r2SCAN+rVV10 gives rubidium calcium trichloride [R3̄c] a V/N of 30 Å³ per atom.
DFT (r2SCAN) gives NaCr2O4 [Pnma] a net magnetization of 0.7 Bohr magnetons per atom.
hybrid DFT (HSE06) predicts that NaBeSb [P6₃/mmc] has an E_f of -0.3 eV per atom.
r2SCAN+U gives Cr2RuO6 [P42/mnm] a calculated energy gap of 0.0 eV.
r2SCAN+U predicts that CdCrF₅ [Immm] has a V/N of 14 Å³ per atom.
r2SCAN+rVV10 predicts that Th₆O₆Te₅Cl₂ [I4mm] has a volumetric mass density of 8.80 g cm⁻³ and an energy of cohesion of 6.67 eV per atom.
r2SCAN+rVV10 gives Na₂Ni₂Pd₃S₆ [Immm] a calculated energy gap of 0.4 eV.
DFT (r2SCAN) predicts that KBaCu₂Te₄ [I4mm] has an E_f of -0.8 eV per atom.
vdW-DF-cx predicts that LuAuOSe [Cmme] has an E_f of -1.9 eV per atom.
r2SCAN+U gives LiTiCl₄ [I4̄m2] a volumetric mass density of 2.42 g cm⁻³ and a decomposition energy ΔEd (compound minus competing phases) of 66 meV/atom.
r2SCAN+rVV10 predicts that ordered CaSe₀.₂₅S₀.₇₅ [Pm3̄m] has an E_f of -2.4 eV per atom.
DFT (r2SCAN) gives PtSeS [P3m1] a V/N of 22 Å³ per atom.
HSEsol gives TlAuSe2 [Pmmm] a V/N of 28 Å³ per atom.
r2SCAN+rVV10 gives RhTe₆I₃ [R3̄c] a V/N of 34 Å³ per atom.
DFT (r2SCAN) gives Sr₃Fe₂Si₃O₁₂ [Ia3̄d] a largest local moment of 4.00 Bohr magnetons, a μ_0M_s of 0.00 T and a min(E_non-FM) − EFM of -11 meV per magnetic atom.
hybrid DFT (HSE06) gives Mn₂TaMoO₆ [R3] a calculated minimum direct band gap of 2.97 eV and a volumetric mass density of 6.95 g cm⁻³.
DFT (r2SCAN) gives KCu₃O₄ [Cmmm] a volumetric mass density of 4.18 g cm⁻³ and an energy of cohesion of 3.89 eV per atom.
DFT (r2SCAN) gives O3-NaVS2 [R-3m] an E_f of -1.3 eV per atom.
hybrid DFT (HSE06) predicts that ZnCo4O5 [I-4m2] has a largest local moment of 2.47 Bohr magnetons, a μ_0M_s of 0.00 T and a min(E_non-FM) − EFM of -77 meV per magnetic atom.
a Pourbaix diagram (r2SCAN, with tabulated energies of ions and oxides) gives Y₂ScPt₃ [Immm] (pH: 7) a Pourbaix decomposition energy at pH 7 and 1.23 V of 4.16 eV per atom, a mole fraction of constituent elements other than O and H leached or evolved as gas at 1.23 V, pH 7 of 0.0 % and a volume of O-bearing solid corrosion products normalized to the volume of material consumed (pH 7, 1.23 V) of 1.6.
DFT (r2SCAN) predicts that YCo₄Ga [P6̄m2] has a V/N of 14 Å³ per atom.
r2SCAN+U predicts that Mn₂VSbO₆ [P1] has a largest local moment of 4.17 Bohr magnetons and a μ_0M_s of 0.20 T.
r2SCAN+rVV10 gives gray antimony (Sb) a V/N of 31 Å³ per atom. As measured, it has a volume of 30.21 Å³/atom (299 K, diffraction).
optB86b-vdW predicts that disilver carbonate [P2₁/m] has a net magnetization of 0.0 Bohr magnetons per atom.